Simulation summary

WSSe in P-3m1 / GFN1-xTB (tight binding) (remark: without LO-TO splitting) / highest zone-center phonon frequency: 426 cm⁻¹ [measured: WSSe (P3m1): highest zone-centre phonon = 422 cm⁻¹ (film, 1 layer, 10 K, Raman)]
Ag<sub>2</sub>AlBC<sub>2</sub> in P-6m2 / MACE-MPA-0 (machine-learned potential) (remark: doubtful: it relaxed to a cell whose proportions differ from the given one's by over 8%; without LO-TO splitting) / highest zone-center phonon frequency: 936 cm⁻¹
B1 silicon carbide, +1% biaxial strain in the (001) plane / GFN1-xTB (tight binding) (remark: without LO-TO splitting) / highest zone-center phonon frequency: 352 cm⁻¹ [measured: unstrained SiC (3C (zinc blende), F-43m): highest zone-centre phonon = 797.5 cm⁻¹ (292 K, FTIR reflectance)]
SiSn in P6<sub>3</sub>mc, +2% uniaxial strain along [1-100], other dimensions held / GFN1-xTB (tight binding) (remark: without LO-TO splitting) / highest zone-center phonon frequency: 353 cm⁻¹
Ni<sub>2</sub>InSb in Immm, at 4 GPa / PBE (remark: without LO-TO splitting) / highest zone-center phonon frequency: 154 cm⁻¹
hcp cadmium / r²SCAN (remark: without LO-TO splitting) / highest zone-center phonon frequency: 95 cm⁻¹
InSe, sheet / PET-MAD-S 1.6 (machine-learned potential) (remark: without LO-TO splitting) / highest zone-center phonon frequency: 230 cm⁻¹
TiMo in Pm-3m / EAM (force field) (remark: without LO-TO splitting) / highest zone-center phonon frequency: 247 cm⁻¹
Zn<sub>2</sub>STe in P3m1, -2.25% biaxial strain in the (11-20) plane / r²SCAN (remark: without LO-TO splitting) / highest zone-center phonon frequency: 316 cm⁻¹
Na2O6IBr in Cm / PBEsol (remark: without LO-TO splitting) / highest zone-center phonon frequency: 871 cm⁻¹
Re3N2S3 in P-62m / PET-OMAD-S (machine-learned potential) (remark: without LO-TO splitting) / highest zone-center phonon frequency: 513 cm⁻¹
L12 PdCu3 in Pm-3m, +2% biaxial strain in the (001) plane / MEAM (force field) (remark: without LO-TO splitting) / highest zone-center phonon frequency: 211 cm⁻¹
alpha-gallium nitride / optB88-vdW (remark: without LO-TO splitting) / highest zone-center phonon frequency: 655 cm⁻¹ [measured: highest zone-centre phonon = 692 cm⁻¹ (300 K, inelastic x-ray scattering)]
Mg<sub>3</sub>CdF<sub>8</sub> in Pm-3m / PBE (remark: without LO-TO splitting) / highest zone-center phonon frequency: 473 cm⁻¹
CdZnSeTe in P3m1, +1.6% uniaxial strain along [11-20] / Stillinger-Weber (force field) (remark: without LO-TO splitting) / highest zone-center phonon frequency: 296 cm⁻¹
fcc scandium dihydride, +1% biaxial strain in the (001) plane / r²SCAN (remark: without LO-TO splitting) / highest zone-center phonon frequency: 1220 cm⁻¹